Computed values

Compound  Symmetry  Case  Functional  Result  experiment
Sc$_{2}$Cu$_{3}$Zn$_{8}$Al$_{6}$  R-3m  -  phonons alone in r2SCAN, at 300 K  electronic mean free path ℓ at T = 300 K calculated with r²SCAN 14.3 nm  -
Cs$_{3}$TaNb$_{2}$O$_{6}$F$_{6}$  Pc  -  DFT-r2SCAN  volume 17 Å³/atom  -
Ga$_{2}$OF$_{4}$  P-3c1  (10-10) facet  DFT-r2SCAN  specific surface energy 0.9 J/m2  -
KTlTi$_{2}$V$_{2}$O$_{10}$  Pna2$_{1}$  -  r2SCAN+U  magnetic moment 0.0 Bohr magnetons per atom  -
In3AsSe3  Cm  -  a fit to the RPA's screening (on r2SCAN's bands)  reciprocal screening length 1.15 Å⁻¹  -
Pa$_{4}$Ru$_{7}$As$_{6}$  Im-3m  -  DFT-r2SCAN  crystallographic density D$_{x}$ 11.89 g/cm³; energy relative to the most stable decomposition products -82 meV atom⁻¹; cohesive energy per atom 5.91 eV/atom; N(E$_{F}$) 0.66 per eV per atom  -
ordered Mg$_{0.75}$Cd$_{0.25}$S  R-3m  -  DFT-HSE06  calculated direct gap E$_{g}$^dir 3.33 eV  -
CaSO$_{4}$  I-42m  -  r2SCAN+rVV10, harmonic  softest optical mode frequency at the Γ point (r2SCAN, negative for an unstable mode) 169 cm⁻¹; max. phonon frequency at q = 0 (r2SCAN, without NAC) 1105 cm⁻¹; DFT (r2SCAN) frequency of the lowest-lying period-doubling lattice mode (imaginary taken as negative) 75 cm⁻¹; max. imag. phonon freq. (r2SCAN, listed as negative, 0 if none) 0 cm⁻¹; upper limit of the r2SCAN phonon spectrum 1201 cm⁻¹; ⟨ω$_{ph}$⟩ (r2SCAN) 493 cm⁻¹  CaSO4 (Cmcm): highest zone-centre phonon = 1160 cm⁻¹ (Raman)